Calculated properties

We ran r2SCAN on PbW3Ta2 (space group Cmmm, orthorhombic) and found that its electronic DOS in a window of about ±0.2 eV centered on the Fermi energy is 0.545 states/eV per atom.
When trirutile nickel tantalate is calculated with PBEsol+SOC, the magnetic moment is 0.2 Bohr magnetons per atom.
We ran HSE06 on NbBiCa2O6 (space group C2/m, monoclinic) (uniaxial strain ε = -3% along [010]) (remark: doubtful) and found that its electron band mass is 0.48 mₑ.
We ran DD-RSH-CAM on HfCd4SiO8 (space group P2/m, monoclinic) and found that its calculated smallest direct gap is 3.649 eV.
We ran PBEsol on FeCuBa2O3S (space group P4/nmm, tetragonal) (with the lattice vectors of Sr2CuFeO3S) and found that its electronic DOS in a window of about ±0.4 eV centered on the Fermi energy is 0.356 states/eV per atom, its spin polarization near the Fermi level is -66.30 % and its largest single-site spin moment (m_max) is 3.343 μB.
When lithium pertechnetate (space group Cmcm, orthorhombic) is calculated with r2SCAN (remark: doubtful), the harmonic average of the effective mass of holes over crystal directions is 1.428 mₑ.
When CaLaSe2 (space group P4/mmm) (+0.75% biaxial strain in the (001) plane) is calculated with HSE06, the volume is 28 Å3/atom.
When Zr5Se4 (space group I4/m, tetragonal) is calculated with optB88-vdW, the ΔEf is -1.2 eV atom⁻¹.
As measured, HgI (I4/mmm) at ambient pressure has a volume of 34.92 Å³/atom (150 K, diffraction). When mercurous iodide (space group I4/mmm, tetragonal) (under 0.5 GPa) is calculated with BEEF-vdW, the volume is 40 Å3/atom.
We ran TASK on NiAs-type magnesium telluride (+4.5% biaxial strain parallel to (0001), zero out-of-plane strain) and found that its harmonic average of the effective mass of holes over crystal directions is 0.384 mₑ.
We ran HSE06+D3(BJ) on C4H20Cl6Ir2O6 (space group P-1, triclinic) (+1.6% biaxial strain parallel to (001), zero out-of-plane strain) and found that its calculated smallest direct gap is 3.783 eV.
We ran PBEsol on Sn2Cd3Se3TeS (space group Cm, monoclinic) (with the lattice vectors of Cd3Zn2Se3TeS) (remark: doubtful) and found that its electron band mass is 0.22 mₑ.
We ran PBEsol on Nb5V3 (space group P4/mmm, tetragonal) (with the lattice vectors of V3Mo5) and found that its n(193 nm) is 0.978 and its k at 193 nm is 2.943.
We ran r2SCAN on InIrF6 (space group R-3) (remark: doubtful) and found that its harmonic average of the effective mass of holes over crystal directions is 7.917 mₑ.
We ran HSE06@PBE on Cs2AgLaCl6 (space group Fm-3m) and found that its calculated smallest direct gap is 5.747 eV.
When CdZnSr4Si4O2S12 (space group P-4, tetragonal) (uniaxial strain ε = +2% along [100]) is calculated with r2SCAN, the electron band mass is 0.39 mₑ.